{"formula": "thortveitite (scandium disilicate)", "sg": "C2/m", "case": "(110) slab, d_slab = 15.2 Å", "xc": "LDA", "electron affinity (EA) [eV]": 3.50}
{"formula": "tetragonal MoPO₅", "sg": "P4/n", "case": "Sn_P, sublattice concentration 1/4", "xc": "revPBE", "computed maximum gap around the Fermi energy [eV]": 2.142, "computed E_LUMO − E_HOMO [eV]": 0.000}
{"formula": "hexagonal indium monosulfide", "sg": "P6₃/mmc", "xc": "PBE+D3(BJ)", "electron effective mass [mₑ]": 0.14, "measured": "InS (orthorhombic, Pnnm): electron mass = 0.4 m_e"}
{"formula": "ScPdZnAl", "sg": "F-43m", "case": "(110) surface, 6.8 Å film", "xc": "LDA", "workfunction [eV]": 3.84}
{"formula": "cubic cesium lead bromide", "sg": "Pm-3m", "xc": "PBE", "V/N [A^3/atom]": 43.3, "measured": "volume = 40.45 Å³/atom (diffraction)"}
{"formula": "tetragonal intermetallic Ti₂AgIn(110) surface", "sg": "P4mm", "case": "d_slab = 7.0 Å", "xc": "revPBE", "computed E_gap [eV]": 0.00}
{"formula": "tetragonal ThCu₂Si₂ (thorium copper silicide)", "sg": "P4/nmm", "case": "(100) slab, d_slab = 6.1 Å", "xc": "r²SCAN", "workfunction [eV]": 4.06}
{"formula": "hexagonal intermetallic WCo(11-20) surface", "sg": "P-6m2", "case": "d_slab = 5.4 Å", "xc": "PBE", "workfunction [eV]": 4.25}
{"formula": "rock-salt lithium chloride(110) surface", "sg": "Fm-3m", "case": "d_slab = 14.3 Å", "xc": "r²SCAN", "slab thickness d between the centres of the outermost atoms [Å]": 12.72}
{"formula": "orthorhombic MoWSi₄ (molybdenum tungsten silicide)", "sg": "Cmmm", "xc": "r²SCAN", "average DOS within approximately ±0.4 eV of the Fermi level [states/eV per atom]": 0.095}
{"formula": "orthorhombic Cs₃V₂CrF₁₂ (cesium vanadium chromium fluoride)", "sg": "Amm2", "xc": "PBE", "magnetic moment per atom [μB/atom]": 0.39}
{"formula": "trigonal Ga₃PAsSb(11-20) surface", "sg": "P3m1", "case": "d_slab = 8.1 Å", "xc": "PBEsol", "γ_surf [J m⁻²]": 0.58}